Computed values

## TiCrP in P-62m, (10-10) surface, 5.5 Å film
PBEsol results
remark: doubtful
electron work function: 4.14 eV

## strontium boride SrB<sub>6</sub> in Pm-3m, cubic, (110) facet, 14.8 Å thick film
HSE03 results
electron work function: 4.91 eV
experimental value: SrB6 (Pm-3m): work function 2.7 eV (effective Richardson value, thermionic emission)

## CaGa<sub>2</sub>GeTe in P6<sub>3</sub>mc, hexagonal, (11-20) facet, 6.4 Å thick film
PBE results
electron work function: 3.89 eV

## C40 TaSi<sub>2</sub> in P6<sub>4</sub>22, hexagonal, (0001) facet, 6.6 Å thick film
PBE results
electron work function: 4.20 eV
experimental value: TaSi2 (P6222): work function 4.71 eV (298 K)

## hexagonal CuS, (0001) facet, 13.7 Å thick film
PBEsol results
electron work function: 3.84 eV

## intermetallic SrZrAg<sub>2</sub>Ga<sub>2</sub> in Imm2, orthorhombic, (100) facet, 6.4 Å thick film
PBE results
electron work function: 3.32 eV

## NiSi2 in Fm-3m, (111) surface, 9.4 Å film
LDA results
electron work function: 4.72 eV
experimental value: NiSi2 (Fm-3m): work function 5.03 eV

## ordered Zr<sub>0.5</sub>Ti<sub>0.5</sub>Si in P2<sub>1</sub>/m, monoclinic, (100) facet, 10.3 Å thick film
PBEsol results
electron work function: 3.65 eV

## intermetallic InBi in P4/nmm, tetragonal, (100) facet, 9.8 Å thick film
LDA results
electron work function: 4.11 eV

## Au, (111)-oriented film, t ≈ 12 Å, outermost Au atoms replaced with Al
r2SCAN results
electron work function: 4.29 eV

## 3R-NbSe<sub>2</sub>, nanosheet, 3-layer
PBEsol results
electron work function: 5.60 eV
experimental value: NbSe2 (P63/mmc): work function 5.9 eV

## Mo3CrN4 in P-6m2, (11-20) surface, 7.0 Å film
LDA results
remark: doubtful
electron work function: 4.70 eV

## NbWTe4 in Pmn2_1, orthorhombic, nanosheet, 1-layer-thick film
PBE+D3(BJ) results
electron work function: 4.70 eV

## SrAuSi3 in I4mm, (100) surface, 4.4 Å film
r2SCAN results
electron work function: 4.08 eV

## CoPdGeSi in P4mm, tetragonal, (110) facet, 4.6 Å thick film
LDA results
electron work function: 5.00 eV

## intermetallic TaW<sub>2</sub>, (001)-oriented film, slab thickness ca. 14 Å, Miller indices {110} in the underlying cubic lattice, Re substitution at the outermost W positions
rev-vdW-DF2 results
electron work function: 4.90 eV

## 1T-NiTe2 in P-3m1, (10-10) surface, 16.6 Å film
PBE results
electron work function: 4.75 eV
experimental value: NiTe2 (P-3m1): work function 4.5 eV (single crystal, (0001) face, 300 K, low-energy cutoff in two-photon photoemission)

## Fe3Si in Fm-3m, (110) surface, 5.9 Å film
PBE results
electron work function: 4.76 eV

## RhIrO4 in Cmmm, (010) surface, 12.9 Å film
PW91 results
electron work function: 6.33 eV

## Ti<sub>2</sub>NbCN<sub>2</sub> in P-3m1, trigonal, (10-10) facet, 10.6 Å thick film
optB88-vdW results
electron work function: 4.11 eV

## Ru2Al3, (001) film, about 14 Å thick, with Ge for the outermost Al
rSCAN results
electron work function: 4.61 eV

## HfTiSi2 in R-3m, (11-20) surface, 7.6 Å film
r2SCAN results
electron work function: 4.31 eV

## ScGe<sub>2</sub>SbSe<sub>5</sub>, point defect Cd<sub>Sb</sub> in a sheet, sublattice concentration 1/4
r2SCAN results
remark: doubtful
electron work function: 6.59 eV

## alpha-Ti<sub>3</sub>O<sub>5</sub>, (001) facet, 9.9 Å thick film
r2SCAN results
remark: doubtful
electron work function: 3.03 eV